DFT results

At the HISS level, rhombohedral Br₆Cs₂HgSn (No. 148) (+2.4% isotropic strain within the (0001) plane) shows a calculated smallest direct gap of 2.074 eV.

At the DFT-LDA level, cubic ordered YSe₀.₇₅S₀.₂₅ (No. 221) shows a longitudinal speed of sound in a polycrystal of 5.081 km/s, a transverse speed of sound in a polycrystal of 2.625 km/s and an elastic Debye temperature of 313.6 K.

At the GGA-PBEsol level, orthorhombic CNZr₄ (No. 65) (+2% isotropic strain within the (010) plane) shows a density of states within about 0.2 eV of the Fermi level of 0.623 states/eV per atom, an energy relative to the unstrained cell of 14.19 meV/atom and a mean in-plane stress, positive in tension of 6.825 GPa.

According to r2SCAN meta-GGA, rhombohedral MgS₂Se₂Sn₃ (No. 166) has a formation energy of -0.66 eV per atom.

At the GGA-PBEsol level, tetragonal AuPt₂Ru (No. 123) shows a density of states within about 0.2 eV of the Fermi level of 1.099 states/eV per atom, a mean Fermi velocity of 3.494 10⁵ m/s, a shear modulus (Hill average) of 87.74 GPa, a Young's modulus (Hill average) of 236.3 GPa, an elastic constant C11 of 430.4 GPa and an elastic constant C12 of 159.1 GPa.

According to GGA-PBEsol, hexagonal B₂Co₃Y (No. 191) has a volume of 10.5 Å³ per atom. In experiments on B2Co3Y (P6/mmm), the volume is 11.01 Å³/atom (diffraction).

At the GGA-PBEsol level, orthorhombic CdO₆PtSn₂ (No. 65) (under 6 GPa pressure) shows a lowest optical phonon at the zone centre (negative if imaginary) of 71.20 cm⁻¹.

At the rVV10 level, tetragonal FeMgPt₂ (No. 123) (+1% isotropic strain within the (001) plane) shows a volume of 15.4 Å³ per atom.

According to HSE06 hybrid DFT, rhombohedral BaLaNO (No. 160) (+0.5% isotropic strain within the (101̄0) plane) has a volume of 19.9 Å³ per atom.

At the HSE06 hybrid DFT level, tetragonal Ag₃CaMg₂ (No. 123) shows a lowest optical phonon at the zone centre (negative if imaginary) of 66.69 cm⁻¹.

At the HSE06 hybrid DFT level, rhombohedral C₄Ru₃W (No. 160) shows a lowest optical phonon at the zone centre (negative if imaginary) of 143.1 cm⁻¹.

At the PET-OMat-S (machine-learned potential) level, orthorhombic AlCuNbW (No. 25) shows a lowest optical phonon at the zone centre (negative if imaginary) of -74.54 cm⁻¹.